DFT results

[HSE] HPbSeCl [C2/m], (001) biaxial strain, ε = +3%: computed energy gap = 2.44 eV
[r2SCAN+D3(BJ)-ATM] ZnMgSe2 [Pmc21]: electron effective mass m* = 0.18 mₑ
[r2SCAN+SOC] Cu2Zr8InMg [I4/mmm]: DOS near E_F (about ±0.4 eV) = 0.790 states/eV per atom
[MS2] ZnMgNa2As2 [P-4m2]: V/N = 20.9 Å³/atom
[MACE-MPA-0 (machine-learned potential)] AuAlBa2 [P3m1]: elastic constant C44 = 3.41 GPa, Poisson's ratio ν_H in the Hill approximation = 0.293, polycrystalline P-wave velocity = 1.972 km/s, transverse sound velocity v_t of the polycrystalline aggregate = 1.068 km/s, θ_D from the mean sound velocity = 102.2 K
[r²SCAN] Sc3InN4 [Pmmm], -1.2% biaxial strain in the (010) plane: energy difference ΔE with respect to the unstrained lattice = 4.701 meV atom⁻¹, average in-plane normal stress (+ tensile, − compressive) = -5.233 GPa
[GGA-PBEsol] MoAlN2 [P3m1]: direction-averaged resistivity scaling figure of merit (ρ_0λ) = 10.66 10⁻¹⁶ Ω m², ρλ perpendicular to the c-axis = 11.92 10⁻¹⁶ Ω m², c-axis resistivity–mean free path product = 8.789 10⁻¹⁶ Ω m², Poisson's ratio ν_H in the Hill approximation = 0.345, polycrystalline P-wave velocity = 7.627 km/s, transverse sound velocity v_t of the polycrystalline aggregate = 3.713 km/s
[OFR2] Ni3Ba [R-3m], under uniaxial strain of +1% in the [0001] direction: V/N = 18.9 Å³/atom
[HISS] ZrTa2C2 [Immm]: computed energy gap = 0.00 eV
[SOGGA] Ca3Se2Te [P-3m1]: hole effective mass m_h* harmonically averaged over directions = 0.373 mₑ, Voigt–Reuss–Hill shear modulus = 31.30 GPa, E_VRH = 77.21 GPa, elastic constant C11 = 87.34 GPa, elastic constant C12 = 24.64 GPa
[DFT-LDA] Sr3CaAu2Sb2 [P-4m2]: V/N = 27.3 Å³/atom
[HSE] AlN [Fm-3m], +0.5% biaxial strain in the (001) plane: computed direct band gap = 7.207 eV [experiment: AlN (F-43m): smallest direct gap = 5.93 eV (film, spectroscopic ellipsometry)]
[HSE] Pb2Hf2CGe3 [Pmm2]: DOS near E_F (about ±0.2 eV) = 0.407 states/eV per atom
[HSE03] Al3Ni2Rh [P-3m1]: computed energy gap = 0.00 eV
[HISS] CuGaGe [F-43m] (remark: without LO-TO splitting): highest-frequency Γ mode without LO–TO splitting = 192 cm^-1
[DFT-LDA] ZnRb2Cl2Br2 [I4/mmm]: ΔH_f = -1.79 eV/atom
[HISS] Bi2FeBa3O9 [P-3m1], +4.5% shear, axes [11-20] and [1-100]: computed energy gap = 0.00 eV
[TM] AlB2-type NbB2 [P6/mmm]: DOS near E_F (about ±0.4 eV) = 0.341 states/eV per atom
[r²SCAN] Cr2Mo6Sc3Zr [R3m]: ΔH_f = 0.06 eV/atom
[GGA-PBEsol] Ir2MoTi3 [Cmmm], (001) biaxial strain, ε = -0.5% (remark: without LO-TO splitting): highest-frequency Γ mode without LO–TO splitting = 299 cm^-1
[HSE] MgCN2 [P63/mmc], +2.25% shear strain between [1-100] and [11-20]: computed energy gap = 4.88 eV
[GGA-PBEsol] AgHgPSe4 [Pc] (remark: without LO-TO splitting): highest-frequency Γ mode without LO–TO splitting = 407 cm^-1
[HSE] AlCuRh2 [I4/mmm], at the lattice parameters of Pt2CuAl: computed energy gap = 0.00 eV
[r2SCAN+D3(BJ)-ATM] La4N2O3 [C2/m] (remark: doubtful: it includes the strain energy of another functional's geometry): ΔH_f = -2.66 eV/atom
[DFT-LDA] LaH2Br [R-3m]: frequency of the lowest Γ-point optical mode (negative values denote imaginary frequencies) = 41.57 cm^-1
[GGA-PBEsol] Li4IClBr2 [I-4]: V/N = 25.0 Å³/atom
[GGA-PBEsol] HgMn3Te4 [P1]: K_0 = 42 GPa
[rVV10] SrIn2Cl2Br2 [C2/m]: electron effective mass m* = 0.55 mₑ
[r²SCAN] Rb3KI4 [Cmmm], -1% biaxial strain in the (001) plane: energy difference ΔE with respect to the unstrained lattice = 0.619 meV atom⁻¹, average in-plane normal stress (+ tensile, − compressive) = -0.208 GPa
[r²SCAN] barium monosilicide [Pnma] (remark: doubtful): electron-phonon resistivity at 300 K = 67.4 micro-ohm cm
[rVV10] ZrSn2S2Se4 [P3m1], +2.4% uniaxial strain along [0001]: V/N = 26.2 Å³/atom
[PET-OMAD-S+D3(BJ) (machine-learned potential)] seleninyl fluoride [Pca21], under 2 GPa: frequency of the lowest Γ-point optical mode (negative values denote imaginary frequencies) = 45.70 cm^-1